Task: estimate the rev-vdW-DF2 result for 1T-niobium disulfide (space group P-3m1, No. 164) (-1% uniaxial deformation along [0001]).
Answer: volume per atom 19 A^3/atom

Task: estimate the DFT (r2SCAN) result for LuOs₂Ge₂ (space group I4/mmm, No. 139).
Answer: volume per atom 17 A^3/atom

Q: What does hybrid DFT (HSE06) give for CdAl₄SbAs₃Se (space group Pm, No. 6) ((100) in-plane biaxial strain of +2.25%)?
A: The volume per atom is 26 A^3/atom.

Task: estimate the PET-OMat-S (machine-learned potential) result for RuNi₂Pt₂Pd (space group P4mm, No. 99).
Answer: volume per atom 14 A^3/atom

Q: What does DFT (r2SCAN) give for Ga₂AlB₂P₅ (space group R3m, No. 160)?
A: The volume per atom is 17 A^3/atom.

Q: What does vdW-DF-cx give for 1T-PtS2 (space group P-3m1)?
A: The volume per atom is 17 A^3/atom.
Experimentally, it has a volume of 18.26 Å³/atom (diffraction).

Task: estimate the SevenNet-l3i5 (machine-learned potential) result for PtNi₄Al₅ (space group P4/m, No. 83) ((001) in-plane biaxial strain of -1%).
Answer: volume per atom 13 A^3/atom

Task: estimate the r2SCAN+D3(BJ) result for C7H6ClNO4S (space group P-1) (-0.5% uniaxial strain along [001]).
Answer: volume per atom 11 A^3/atom
Measurements on unstrained C7H6ClNO4S (P-1) find a volume of 11.39 Å³/atom (298 K, diffraction).

Task: estimate the rev-vdW-DF2 result for Ta₂Mo₂S₇Te (space group P3m1, No. 156).
Answer: volume per atom 20 A^3/atom

Q: What does PET-OMat-S (machine-learned potential) give for Sc₂Ni₆B (space group Fm-3m, No. 225) (+0.8% uniaxial deformation along [110])?
A: The volume per atom is 12 A^3/atom.

Task: estimate the DFT (PBEsol) result for Co2NiPt3 (space group P3m1).
Answer: volume per atom 13 A^3/atom

Task: estimate the PET-OMat-S (machine-learned potential) result for PbTi₃O₇ (space group P2₁/m, No. 11) (+1.5% uniaxial deformation along [010]).
Answer: volume per atom 13 A^3/atom

Task: estimate the PET-OMat-S+D3(BJ) (machine-learned potential) result for C₄H₈N₂O₂Se (space group P-1, No. 2) (under 3 GPa).
Answer: volume per atom 8 A^3/atom

Q: What does MACE-MPA-0 (machine-learned potential) give for gadolinium fluorosulfide (GdSF) (space group P4/nmm, No. 129)?
A: The volume per atom is 17 A^3/atom.
In the lab, it shows a volume of 16.75 Å³/atom (diffraction).

Q: What does Stillinger-Weber (force field) give for Zn₅HgS₆ (space group P1, No. 1) (remark: doubtful: it relaxed to a cell whose proportions differ from the given one's by over 8%)?
A: The volume per atom is 20 A^3/atom.

Q: What does DFT (PBEsol) give for CaNi₂Pd₂Ga₆ (space group Amm2, No. 38)?
A: The volume per atom is 16 A^3/atom.

Q: What does DFT (PBEsol) give for NbMo₈ (space group I4/mmm, No. 139) ((001) in-plane biaxial strain of -0.5%)?
A: The volume per atom is 15 A^3/atom.

Task: estimate the DFT (PBEsol) result for V₁₀Ru (space group C2/m, No. 12) ((001) in-plane biaxial strain of -2%).
Answer: volume per atom 13 A^3/atom

Q: What does DFT (r2SCAN) give for LaAu₄Zn₃ (space group P4/mmm, No. 123)?
A: The volume per atom is 20 A^3/atom.

Task: estimate the PBEsol+D3(BJ) result for C₂H₆Hg (space group P2₁/c, No. 14) (under 1 GPa).
Answer: volume per atom 9 A^3/atom

Q: What does SevenNet-0 (machine-learned potential) give for Cd₇Se₃Te₄ (space group R3m, No. 160)?
A: The volume per atom is 34 A^3/atom.

Q: What does DFT (PBEsol) give for IrGe (space group Pnma)?
A: The volume per atom is 15 A^3/atom.
Experimentally, it has a volume of 15.37 Å³/atom (diffraction).

Task: estimate the DFT (PBEsol) result for In₄Sn₄SbP₃ (space group P-43m, No. 215).
Answer: volume per atom 28 A^3/atom

Q: What does PET-OMat-S (machine-learned potential) give for Zn₂SbFe₃O₈ (space group R-3m, No. 166)?
A: The volume per atom is 12 A^3/atom.

Task: estimate the PET-OMat-S (machine-learned potential) result for Ir₃Fe (space group Cmcm, No. 63).
Answer: volume per atom 14 A^3/atom

Q: What does DFT (PBEsol) give for ZrTiFe₂Ir₂Ga₂ (space group P-4m2, No. 115)?
A: The volume per atom is 14 A^3/atom.

Q: What does vdW-DF3-opt1 give for ditantalum silicide (Ta₂Si) (space group I4/mcm, No. 140)?
A: The volume per atom is 16 A^3/atom.

Task: estimate the DFT (r2SCAN) result for Co₃In₂ (space group P4/mmm, No. 123).
Answer: volume per atom 14 A^3/atom

Task: estimate the DFT (PBEsol) result for δ′-niobium nitride (under 1.5 GPa).
Answer: volume per atom 11 A^3/atom
As measured, NbN (P63/mmc) at ambient pressure has a volume of 10.55 Å³/atom (diffraction).

Q: What does DFT (PBEsol) give for CuBC4N4 (space group P-43m)?
A: The volume per atom is 16 A^3/atom.

Q: What does GAM give for Pb₂Cd₂SnS₅ (space group I4mm, No. 107)?
A: The volume per atom is 26 A^3/atom.

Task: estimate the MS0 result for vanadium disilicide (VSi₂) (space group Pnma, No. 62).
Answer: volume per atom 13 A^3/atom
When VSi2 (P6422) is measured, the volume is 12.82 Å³/atom (diffraction).